YAlO3 (space group R32); HSE06@PBE; theoretical smallest valence-to-conduction band gap at the same k-point: 6.197 eV
Zr3Si3N8 (space group #146), under biaxial strain of +2.4% in the (0001) plane; HSE06@PBE; theoretical smallest valence-to-conduction band gap at the same k-point: 3.785 eV
Al3InN4 (space group P-43m), on the lattice of InGa3N4; r2SCAN; theoretical smallest valence-to-conduction band gap at the same k-point: 2.435 eV
HfZrTiGeO8 (space group #82), under biaxial strain of +3% in the (001) plane; HSE06; theoretical smallest valence-to-conduction band gap at the same k-point: 4.721 eV
WTe2, ultrathin sheet; WC; theoretical smallest valence-to-conduction band gap at the same k-point: 1.227 eV
beta-Si3N4 (space group #176); LDA; theoretical smallest valence-to-conduction band gap at the same k-point: 4.356 eV; vs expt.: Si3N4 (Fd-3m): band gap = 4.85 eV (powder, soft X-ray emission and absorption)
La2NiZnO6 (space group #148), +3% strain along the [0001] axis, no transverse cell relaxation; HSE06; theoretical smallest valence-to-conduction band gap at the same k-point: 2.531 eV
GaAl6BP8 (space group P-42m); mBJ; theoretical smallest valence-to-conduction band gap at the same k-point: 2.200 eV
ordered InGa0.5Al0.5S3 (space group #146), at a pressure of 1 GPa; HSE06@PBE; theoretical smallest valence-to-conduction band gap at the same k-point: 1.789 eV
CdI2-type HfS2, +1.12% shear, axes [1-100] and [11-20]; HSE06; theoretical smallest valence-to-conduction band gap at the same k-point: 2.701 eV
Ga5AlP4As2 (space group #156), -1.6% [11-20] uniaxial strain; PBE; theoretical smallest valence-to-conduction band gap at the same k-point: 0.746 eV
HgCdC2O6 (space group R-3), +4.5% biaxial strain in the (0001) plane; HSE06+D3(BJ); theoretical smallest valence-to-conduction band gap at the same k-point: 3.586 eV
ordered Rb0.5Cs0.5Au3S2 (space group #8); HSE06@PBE; theoretical smallest valence-to-conduction band gap at the same k-point: 2.438 eV
ordered BaZr0.5Ti0.5O3 (space group #123), under biaxial strain of +2.4% in the (001) plane; r2SCAN+SOC; theoretical smallest valence-to-conduction band gap at the same k-point: 2.695 eV
CdInAlO4 (space group #160), under biaxial strain of -1.6% in the (11-20) plane; PBEsol; theoretical smallest valence-to-conduction band gap at the same k-point: 1.166 eV
moganite (SiO2) (space group #15), +2% strain along the [001] axis, no transverse cell relaxation; LDA; theoretical smallest valence-to-conduction band gap at the same k-point: 5.852 eV; vs expt.: unstrained SiO2 (P42/mnm): optical gap = 8.75 eV (single crystal, 290 K, optical absorption threshold)
ordered Ga0.5Al0.5As0.5Sb0.5 (space group #160), -1% [0001] uniaxial strain; LDA; theoretical smallest valence-to-conduction band gap at the same k-point: 0.451 eV
Mg2GeSe6S, ultrathin sheet; vdW-DF; theoretical smallest valence-to-conduction band gap at the same k-point: 1.532 eV
K2NaGaP2 (space group Ibam), +3% uniaxial strain along [010]; PBEsol; theoretical smallest valence-to-conduction band gap at the same k-point: 1.131 eV
Li2HfWO6 (space group #146); PBE; theoretical smallest valence-to-conduction band gap at the same k-point: 3.265 eV
ZnSe (space group #156), fixed ZnS cell; PBE; theoretical smallest valence-to-conduction band gap at the same k-point: 1.827 eV; vs expt.: unstrained ZnSe (F-43m): band gap = 2.58 eV (298 K)
SnS2 (space group #72); LDA; theoretical smallest valence-to-conduction band gap at the same k-point: 1.800 eV; vs expt.: SnS2 (CdI2 type (C6), P-3m1): smallest direct gap = 2.88 eV (direct transition, optical absorption)
AgBr (space group #216), (001) biaxial strain, ε_∥ = +1.5%, ε_⊥ = 0; PBEsol+D3(BJ); theoretical smallest valence-to-conduction band gap at the same k-point: 0.850 eV; vs expt.: unstrained AgBr (phase not stated): smallest direct gap = 4.44 eV (4.2 K, exciton peak plus binding energy, optical absorption)
Y2NBr3 (space group #72), at a pressure of 3 GPa; PBEsol; theoretical smallest valence-to-conduction band gap at the same k-point: 2.899 eV